DFT results

HSE06 predicts that Lu1 P1 Pt1 [#187] (remark: without LO-TO splitting) has a highest Γ-point phonon frequency of 340 cm-1.
LDA predicts that Bi2S3 [P21/c] has a lowest zone-centre optic mode frequency (negative when imaginary) of 20.01 cm-1.
r2SCAN gives Zn3S2Se [R3m] a lowest zone-centre optic mode frequency (negative when imaginary) of 56.48 cm-1, an average ε∞ of 5.707, a static refractive index n(0) averaged over directions of 2.389 and an optical birefringence (extraordinary minus ordinary) of 0.012.
HSE06 predicts that L12 Pt3Ag [#221] (ε_[110] = -1%, uniaxial) has a calculated bandgap energy of 0.00 eV.
HSE06 gives F1 Ge1 N1 Sn1 Sr6 [#216] a calculated direct band gap of 0.370 eV.
WC predicts that Au1 Ga1 Sr4 [#123] has a formation enthalpy of -0.44 eV atom⁻¹.
In the lab, TeO2 (P41212) shows a highest zone-centre phonon of 786 cm⁻¹ (at 85 K, by Raman scattering, on a single crystal). r2SCAN gives TeO2 [C2] (remark: without LO-TO splitting) a highest Γ-point phonon frequency of 782 cm-1.
r2SCAN gives ordered Sn0.125Si0.875 [#146] ((0001)-plane biaxial strain: +3%) a (0001) out-of-plane strain of -1.915 %.
PBEsol gives MgZnO2 [P-4m2] (+2% biaxial strain in the (001) plane) a cell volume per atom of 11.9 Å3/atom.
PET-OMat-S (machine-learned potential) gives Al2 Ga1 N3 [#119] a mean κ_lat (T = 300 K) of 106.0 W/mK, a lattice thermal conductivity κ⊥ (normal to c) at 300 K of 124.6 W/mK and an isotropic average of the lattice thermal conductivity tensor at 300 K in the absence of isotopic disorder of 110.9 W/mK.
TPSS gives D019 MoIr3 ((0001)-plane biaxial strain: +1.5%) a calculated bandgap energy of 0.00 eV.
revTPSS gives zircon-type yttrium orthoarsenate (remark: doubtful: it includes the strain energy of another functional's geometry) a formation enthalpy of -2.40 eV atom⁻¹.